Computed values

| Formula | Space group | Case | Theory | Volume [Å³/atom] | experimental value |
|---|---|---|---|---|---|
| Ca3LuNiO6 | R-3c, #167 | - | PBE+U | 12.4 | - |
| CdInAlO4 | R3m, #160 | at 3 gigapascals | MACE-MPA-0+D3(BJ) (machine-learned potential) | 12.2 | - |
| ordered Hf0.75Zr0.25N | Imm2, #44 | uniaxially strained by +2% along [010] | DFT (r2SCAN) | 11.8 | - |
| ordered In0.125Ga0.75Al0.125N | Cm, #8 | - | DFT-PBEsol | 11.7 | - |
| Ta2AsP | Imm2 | +4.5% uniaxial strain along [010] | DFT (r2SCAN) | 16.8 | - |
| ordered Hg0.25Zn0.75S | P3m1, #156 | - | PBEsol+D3(BJ) | 20.1 | - |
| TiCoIrAl | Pmmm, #47 | - | DFT-PBEsol | 13.2 | - |
| B6N5P | Cm, #8 | -2.4% (001) biaxial strain | DFT-PBE | 6.6 | - |
| PtNiSi2 | Pmc21, #26 | -1.6% (100) biaxial strain | DFT-PBE | 13.6 | - |
| ordered CdSe0.25Te0.75 | Pmm2, #25 | -1.5% (100) biaxial strain | PET-OMat-S+D3(BJ) (machine-learned potential) | 32.6 | - |
| ordered Hf0.25Zr0.25Ti0.5O2 | I-4, #82 | +1% (001) biaxial strain | MACE-MPA-0 (machine-learned potential) | 11.2 | - |
| TaWMo2 | P2/m, #10 | -2% (001) biaxial strain | RPBE | 16.4 | - |
| Li2NbBiO6 | R3 | - | MACE-MPA-0 (machine-learned potential) | 12.4 | - |
| HfSi3O8 | C2, #5 | - | DFT-PBE | 16.6 | - |
| MnFeAs | P-62m, #189 | +0.75% (10-10) biaxial strain | DFT-PBE | 13.1 | unstrained MnFeAs (P-62m): volume 13.38 Å³/atom (diffraction) |
| B1 CsF | - | at 3 gigapascals | DFT-PBEsol | 24.2 | CsF (Fm-3m) at ambient pressure: volume 27.11 Å³/atom (diffraction) |
| GaAlN2 | P3m1 | - | DFT (r2SCAN) | 10.9 | - |
| CaCl2-type CaBr2 | Pnnm | - | DFT-PBE | 34.0 | volume 32.74 Å³/atom (diffraction) |
| NaLaZr2O6 | I-42m, #121 | - | BLYP | 14.3 | - |
| Sr2CrN3 | P-1, #2 | - | DFT-PBEsol | 15.2 | volume 15.60 Å³/atom (173 K, diffraction) |
| NaGe3P3 | Pmc21, #26 | - | DFT-PBE | 23.6 | volume 22.51 Å³/atom (93 K, diffraction) |
| In2ScAlO6 | P4/mmm, #123 | - | DFT-PBE | 11.9 | - |
| Ta2Se8I | I422, #97 | - | DFT-PBE | 28.1 | - |
| LuTlTe2 | I4/mcm, #140 | - | SevenNet-0 (machine-learned potential) | 36.2 | - |
| ordered Ga0.25Al0.75N | Cm, #8 | -1.5% (001) biaxial strain | MACE-MPA-0+D3(BJ) (machine-learned potential) | 10.5 | - |
| ordered Ga0.4Al0.6P0.6As0.4 | R3m, #160 | +0.75% (0001) biaxial strain | GFN1-xTB (tight binding) | 22.3 | - |
| ordered PbZr0.5Hf0.5O3 | Fm-3m, #225 | - | DFT-PBEsol | 14.1 | - |
| dhcp Al | - | - | DFT (r2SCAN) | 15.9 | Al (Fm-3m): volume 16.60 Å³/atom (diffraction) |
| ZrSn2PtSe8 | C2/m, #12 | - | DFT-PBEsol | 25.2 | - |
| Ni5Ga2P | Pbam, #55 | - | DFT-PBE | 11.7 | - |
| monoclinic InSe | - | - | PET-MAD-S 1.6+D3(BJ) (machine-learned potential) | 26.9 | - |
| Na6STeCl2 | C2, #5 | - | DFT-PBE | 29.0 | - |